[HISS] Lu2Si2O7 (P21/c), (010) surface, 5.3 Å film: calculated direct band gap = 5.982 eV; vs observed: bulk Lu2Si2O7 (C2/m): optical gap 7.15 eV (10 K, exciton peak in synchrotron VUV luminescence excitation)
[AM05] Mg₂Ga (R32), (101̄0) slab, 4.6 Å thick film: work function = 3.32 eV
[DFT (PBEsol)] Li₆AsSb (P6̄m2), (112̄0) slab, 9.0 Å thick film: mean nearest-neighbour distance = 2.575 Å, separation of the film's two opposite outermost atomic planes = 7.243 Å, min. internuclear distance = 2.461 Å
[HSE06 hybrid DFT] PbAlO3 (Pm-3m): bulk modulus B = 190 GPa
[DFT (PBEsol)] Y2IrNi (P21/m), (100) surface, 10.4 Å film: mean nearest-neighbour distance = 2.685 Å, separation of the film's two opposite outermost atomic planes = 8.127 Å, min. internuclear distance = 2.489 Å
[DFT (PBEsol)] Ce2NiGa10 (I4/mmm), neutral Ga vacancy (site 1 of 4), 26-atom cell, from the pure elements (remark: doubtful): ΔE_f = 0.17 eV
[MACE-MPA-0 (machine-learned potential)] RhPd₂Cu₅ (Fmmm), Zn(Rh) defect, 1 of 4 replaced: substitution energy = -0.75 eV
[PET-MAD-S 1.6 (machine-learned potential)] Na₃TaTe₄ (R3m): volume = 31.7 Å3/atom
[DFT (PBEsol)] Al₂AsSb (P3m1): volume = 25.9 Å3/atom
[PBEsol0] CaAgSb (Pnma): calculated bandgap = 0.96 eV
[PET-OMat-S (machine-learned potential)] Mg₂RhAl₃ (P6₃/mmc): volume = 17.0 Å3/atom
[DFT (PBEsol)] Cd₃HgSeTe₃ (P1): calculated E_LUMO − E_HOMO = 0.025 eV
[r2SCAN meta-GGA] Sc₂RuCo (P4/mmm), Ni(Co) defect, 1 of 8 replaced: near-Fermi-level density of states (DOS, window half-width ≈ 0.4 eV) = 0.540 states/eV per atom
[GFN1-xTB (tight binding)] Mo₆SnSe₈ (R3̄), As(Sn) defect, 1 of 4 replaced: near-Fermi-level density of states (DOS, window half-width ≈ 0.4 eV) = 0.749 states/eV per atom
[r2SCAN meta-GGA] L21 FeCo₂Ga, Sb(Co) defect, 1 of 16 replaced: lattice constant a = 5.756 Å, mean dopant-site bond length (CN = 8) = 2.645 Å, per-atom volume change ΔV/V_0 = 4.566 %
[r2SCAN meta-GGA] MnPd₇ (Fm3̄m), Hᵢ[0] defect, Pd-rich environment, 32 atoms per supercell (remark: not the ground state): ΔE_f = 0.02 eV
[HSE06 hybrid DFT] L12 CrPt3 (Pm-3m), Pd substituting for Pt, 1 in 24: near-Fermi-level density of states (DOS, window half-width ≈ 0.4 eV) = 0.702 states/eV per atom, electron spin polarization in an energy window around E_F = 20.80 %, net spin magnetization integrated over the cell = 28.44 Bohr magnetons, largest on-site spin moment = 3.419 Bohr magnetons
[r2SCAN meta-GGA] SnSi₃ (Pm), Bi(Sn) defect (site 3 of 3), 1 of 6 replaced: lattice constant a = 7.037 Å, b-axis lattice constant = 4.020 Å, c-axis length = 9.936 Å, mean dopant-site bond length (CN = 4) = 2.736 Å, per-atom volume change ΔV/V_0 = 0.545 %
[DFT (PBEsol)] Cd₅Hg₂Te₇ (Cm), Hg(Te)[0] defect (site 6 of 7), supercell size: 42 atoms (remark: doubtful): net spin magnetization integrated over the cell = 0.216 Bohr magnetons, largest on-site spin moment = 0.027 Bohr magnetons
[r2SCAN+D3(BJ)] In₅AlN₅As (P1): near-Fermi-level density of states (DOS, window half-width ≈ 0.4 eV) = 0.062 states/eV per atom
[DFT (PBEsol)] L12 NbRu₃, Ni(Nb) defect, 1 of 8 replaced: near-Fermi-level density of states (DOS, window half-width ≈ 0.4 eV) = 1.095 states/eV per atom
[r2SCAN meta-GGA] LaNiO₃ (R3̄c): lattice constant a = 5.461 Å, c-axis length = 13.09 Å; vs observed: a = 5.454, c = 13.101 Å (diffraction)
[r2SCAN meta-GGA] tetragonal zirconia, Cd(Zr) defect, 1 of 16 replaced: net spin magnetization integrated over the cell = 2 Bohr magnetons, largest on-site spin moment = 0.235 Bohr magnetons
[PBEsol+DMFT] Cu₂CdSnTe₄ (I4̄2m), Ti(Cd) defect, 1 of 4 replaced: highest long-lived on-site d-electron moment in the paramagnetic (PM) phase = 1.565 Bohr magnetons, maximum instantaneous local moment of a d shell = 2.089 Bohr magnetons
[r2SCAN meta-GGA] Ba₆TiO₈ (Fm3̄m): volume = 20.1 Å3/atom
[r2SCAN meta-GGA] AgHg2InTe4 (I-42m), I substituting for Te, 1 in 16 (remark: doubtful): substitution energy = 0.09 eV
[HSE06 hybrid DFT] Na2UO3 (C2/m), (010) surface, 10.2 Å film: ionization potential = 2.60 eV
[DFT-LDA] InGa3TeSe3 (Cm), sheet, 1 layer: effective mass of electrons = 0.14 mₑ
[r2SCAN meta-GGA] Hf₄ZnGaN₂ (P6̄m2), Hg(Zn) defect, 1 of 4 replaced: substitution energy = -0.06 eV
[r2SCAN+D3(BJ)-ATM] Mg₄Pt₂Ga₃ (C2/m), (001) slab, 10.9 Å thick film (remark: doubtful): near-Fermi-level density of states (DOS, window half-width ≈ 0.2 eV) = 0.372 states/eV per atom
[r2SCAN meta-GGA] 211 MAX phase Ti₂AlC, Sb(Ti) defect, 1 of 16 replaced: substitution energy = 4.52 eV
[HSE06 hybrid DFT] Ba₂MgZn₃Si₄ (P4̄m2), K(Ba) defect, 1 of 8 replaced: substitution energy = 2.01 eV